r²SCAN predicts that NaK5P2 (space group P3m1) has a theoretical VBM–CBM gap of 0.57 eV.

GGA-PBEsol predicts that Sn3Ge3Se5Te (space group P4mm) (-0.8% biaxial strain in the (001) plane) has an atomic volume of 24.5 Å^3/atom.

GGA-PBEsol gives orthorhombic CaAg2AlSe4 (space group I222) a volumetric mass density of 5.403 g/cm^3, a mean nearest-neighbour (NN) spacing of 2.521 Å, a unit cell dimension a of 7.055 Å, a b lattice parameter of 7.089 Å, a unit-cell edge length c of 7.357 Å and an average distance from the Ca site to its 8 nearest neighbors of 3.179 Å.

LDA gives hexagonal NaNbS2 (space group P-6m2) an electron effective mass of 0.52 m_e.

GGA-PBEsol gives an isolated sheet of GeBiSbTe4 (biaxial strain ε∥ = +1.2%) (remark: doubtful: the gap is so narrow that the bands may be inverted) an electron effective mass of 0.09 m_e.

OFR2 gives orthorhombic Ni2Co3Ru5 (space group Amm2) (30% unlike-species pairs, Amm2 ordering) a magnetization M of 0.61 Bohr magnetons per atom.

r²SCAN predicts that B19 MoRh (space group Pmma) (under uniaxial strain of -2.4% in the [100] direction) has a DOS within ~0.2 eV of EF of 0.802 states/eV per atom, an average Fermi velocity of 4.946 10⁵ m/s, a strain energy per atom of 12.17 meV atom⁻¹ and an applied uniaxial stress (σ > 0 for tension) of -10.99 GPa.

HSE06 gives cubic Mg3CuN (space group Pm-3m) a bulk modulus of 79 GPa.

mBEEF predicts that rhombohedral ZnSiO3 (space group R3c) has an atomic volume of 8.4 Å^3/atom. In experiments on ZnSiO3 (C2/c), the volume is 11.05 Å³/atom (diffraction).

PBEsol+DMFT predicts that tetragonal TiTa7 (space group P4/mmm) has a largest long-lived d-shell local moment in the paramagnetic state of 0.286 μB, a largest equal-time local magnetic moment of any d shell of 1.630 μB and a quasi-particle mass in units of the bare band mass of 1.053.

r²SCAN predicts that monoclinic Y2Cr2C3 (space group C2/m) has an atomic volume of 13.4 Å^3/atom.

MACE-MPA-0 (machine-learned potential) gives Ta5Ru (space group C2/m) (-0.5% biaxial strain in the (001) plane) a strain energy per atom of 1.029 meV atom⁻¹ and a mean in-plane stress (negative in compression) of -1.923 GPa.